| Compound | Symmetry | System | experiment | Theory | Remark | ω_max(Γ) [1/cm] |
|---|---|---|---|---|---|---|
| B1 yttrium monoarsenide | - | -2.25% strain along [001], no Poisson relaxation | - | PBEsol | without LO-TO splitting | 220 |
| InAlPAs | P3m1 | - | - | RPBE | without LO-TO splitting | 352 |
| HfO3SeZr | #25 | - | - | MACE-MPA-0+D3(BJ) (machine-learned potential) | without LO-TO splitting | 576 |
| hexagonal-diamond Ge | P63/mmc | - | highest zone-centre phonon = 299 cm⁻¹ (4-layer polytype, powder, Raman) | PW91 | without LO-TO splitting | 277 |
| yttrium monoaluminate (YAlO3) | #140 | - | - | SevenNet-0+D3(BJ) (machine-learned potential) | without LO-TO splitting | 787 |
| MgSiPAs | R3m | - | - | PET-MAD-S 1.6 (machine-learned potential) | without LO-TO splitting | 475 |
| Ga3Ta | #139 | - | - | PET-MAD-S 1.6 (machine-learned potential) | without LO-TO splitting | 228 |
| KLaO6Sn2 | #38 | - | - | SevenNet-0+D3(BJ) (machine-learned potential) | without LO-TO splitting | 741 |
| ordered Zr0.5Ti0.5H2 | #12 | - | - | MACE-MPA-0 (machine-learned potential) | doubtful; without LO-TO splitting | 1259 |
| WMoS3Se | P3m1 | -4.5% uniaxial strain along [0001] | - | PBE+D3(BJ) | without LO-TO splitting | 465 |
| open-framework Si (Si24) | Cmcm | -2.25% biaxial strain in the (001) plane, other dimensions held | unstrained Si (diamond, Fd-3m): highest zone-centre phonon = 520.2 cm⁻¹ (single crystal, 298 K, Raman scattering) | PBE | without LO-TO splitting | 557 |
| rock-salt hafnium monocarbide | - | under uniaxial strain of +1% in the [001] direction | - | AM05 | doubtful: the differences between the cells may be largely numerical noise or rounding; without LO-TO splitting | 468 |
| AlH3 | R-3c | -1.6% biaxial strain in the (0001) plane | - | LDA | without LO-TO splitting | 1896 |
| indium(II) telluride (InTe) | #225 | at p = 1.5 GPa | - | PBE | without LO-TO splitting | 88 |
| S4WZr | #7 | - | - | PET-MAD-S 1.6 (machine-learned potential) | without LO-TO splitting | 440 |
| Cd6S3Se2Te | #157 | - | - | LDA | without LO-TO splitting | 275 |
| CuPt-ordered In0.5Ga0.5As | - | (0001) biaxial strain, ε = +2.4% | - | PBEsol | without LO-TO splitting | 247 |
| BBa3O3P | #194 | (0001) biaxial strain, ε = +2% | - | r²SCAN | without LO-TO splitting | 1176 |
| zinc-blende AlP | F-43m | +0.8% biaxial strain in the (001) plane | unstrained AlP (F-43m): zone-centre TO phonon = 54.6 meV (300 K) | PET-OMat-S (machine-learned potential) | without LO-TO splitting | 424 |
| rhombohedral lanthanum aluminum oxide | #167 | +3% equibiaxial strain in (0001), other strain components zero | - | PET-OMat-S+D3(BJ) (machine-learned potential) | without LO-TO splitting | 680 |
| ordered Sn0.25Si0.75 | #164 | (10-10) biaxial strain, ε = -1% | - | PBEsol | without LO-TO splitting | 477 |
| zinc tin nitride (ZnSnN2) | #46 | - | - | PET-MAD-S 1.6 (machine-learned potential) | without LO-TO splitting | 777 |
| lithium scandium oxide (LiScO2) | #187 | - | - | rigid-ion Morse (force field) | without LO-TO splitting | 750 |
| ordered MgS0.8Se0.2 | #160 | - | - | PET-MAD-S 1.6 (machine-learned potential) | without LO-TO splitting | 408 |
| tantalum(IV) telluride (TaTe2) | - | 2D sheet | - | PBE | without LO-TO splitting | 216 |
| Cd3SeTe2 | #156 | under uniaxial strain of -2.4% in the [0001] direction | - | PET-MAD-S 1.6 (machine-learned potential) | without LO-TO splitting | 179 |
| HfZrSe4 | C2/m | +1.5% biaxial strain in the (100) plane | - | PBE+D3(BJ) | without LO-TO splitting | 229 |
| alpha-cesium lead tribromide | - | - | - | PET-OMat-S (machine-learned potential) | without LO-TO splitting | 77 |
| hexagonal BaTiO3 | P63/mmc | +2% uniaxial strain along [1-100], other dimensions held | unstrained BaTiO3 (P4mm): highest zone-centre phonon = 515 cm⁻¹ (single crystal, Raman) | rigid-ion Morse (force field) | without LO-TO splitting | 804 |
| cubic titanium trialuminide | - | - | - | WC | without LO-TO splitting | 355 |
| CaMgSi | Pnma | - | - | PBE | without LO-TO splitting | 286 |
| B2 NiTi | #221 | - | - | PBEsol | without LO-TO splitting | 214 |